First-principles data

Formula	Space group	System	experiment	Theory	Result
YbSbN2	R-3m	-	-	PBE	density 9.13 g/cm³; energy above competing phases 445 meV/atom; cohesive energy 3.88 eV/atom; states at Fermi level 1.16 per eV per atom
RbO2H	Cmc21	-	-	r2SCAN+rVV10	magnetic moment 0.00 μB/atom
barium molybdenum arsenide (BaMo3As3)	P63/m	-	-	r2SCAN+rVV10	density 6.86 g/cm³; energy above competing phases 45 meV/atom; cohesive energy 4.76 eV/atom; states at Fermi level 0.60 per eV per atom
Cu3AsS4	P-43m	-	Cu3AsS4 (Pmn21): volume = 18.37 Å³/atom (diffraction)	r²SCAN	volume 18.3 Å³/atom
Cs2LiBiBr6	P-3m1	temperature: 300, bands: hse06, carriers: holes, doping: 19	-	phonons at Γ and the response to a field (r2SCAN+rVV10)	static permittivity, as AMSET was given it 9.4; polar phonon's effective energy 15 meV
BaAuSb	P-6m2	-	-	r2SCAN+rVV10	magnetic moment 0.00 μB/atom
NaB2P2	Pmm2	-	-	PBEsol	calculated band gap 0.00 eV
Re-Al compound ReAl	P4/nmm	-	-	linear response in PBEsol	electron-phonon coupling λ 0.15
potassium lutetium beryllium sulfide (KLuBeS3)	Cmcm	-	-	the Bethe-Salpeter equation (on r2SCAN's bands)	binding energy of the lowest singlet exciton by the Bethe-Salpeter equation 0.493 eV; height of the first bright exciton above the lowest singlet 0.000 meV; separation of the lowest singlet from the first that isn't dark 0.000 meV; total oscillator strength of the first bright exciton 0.75 per nm³; best-polarised oscillator strength of the first bright exciton 2.2 per nm³; height of the lowest singlet exciton above the lowest triplet 87.2 meV
rubidium palladium chloride (Rb2PdCl4)	P4/mmm	-	-	r2SCAN+rVV10	field gradient Vzz at Cl 17.79 10²¹ V/m²; asymmetry η of the gradient at Cl 0.15; quadrupole resonance frequency of ³⁵Cl 17.64 MHz; quadrupole coupling of ³⁵Cl 35.14 MHz
strontium tin tantalum oxide (SrSn4Ta4O15)	P-3m1	-	-	r²SCAN	calculated band gap 2.42 eV
MgNbC2O5	C2/m	-	-	r²SCAN	electronic permittivity 3.84
mercury tin bromide (HgSn2Br6)	C2/m	-	-	r2SCAN+rVV10	static dielectric constant 37.7
scandium chromium oxide (Sc2CrO6)	C222	-	-	r²SCAN	magnetic moment 0.00 μB/atom
Sc3CuB	R-3c	-	-	PBE	volume 19.2 Å³/atom
rubidium potassium thallium chloride (Rb2KTlCl4)	R-3m	-	-	r2SCAN+rVV10	lowest optical vibration at Γ 46 cm⁻¹; highest vibration at Γ, with the longitudinal shift 189 cm⁻¹; mean frequency of the polar vibrations 69 cm⁻¹